Simulation summary

| Crystal | Space group | Case | Functional | Remark | Result | measured |
|---|---|---|---|---|---|---|
| SrSiSb2 | #156 | - | MACE-MPA-0 (machine-learned potential) | doubtful: it relaxed to a cell whose proportions differ from the given one's by over 8% | elastic constant C11 17.89 GPa; elastic constant C12 17.92 GPa; elastic constant C13 23.90 GPa; elastic constant C33 66.48 GPa; elastic constant C44 -42.75 GPa | - |
| rock-salt lithium chloride | - | +1% isotropic strain within the (001) plane | PET-MAD-S 1.6 (machine-learned potential) | without LO-TO splitting | highest zone-center phonon frequency 210 cm⁻¹ | LiCl (Fm-3m): highest zone-centre phonon 201 cm⁻¹ (film, far-infrared transmission) |
| TiNiCu2Al8 | #89 | -2.4% isotropic strain within the (110) plane | PBEsol | - | density of states within about 0.4 eV of the Fermi level 0.449 states/eV per atom; energy relative to the unstrained cell 8.011 meV/atom; mean in-plane stress, positive in tension -3.853 GPa | - |
| TiGeSi | Fdd2 | - | PW91 | - | computed band gap 0.00 eV | - |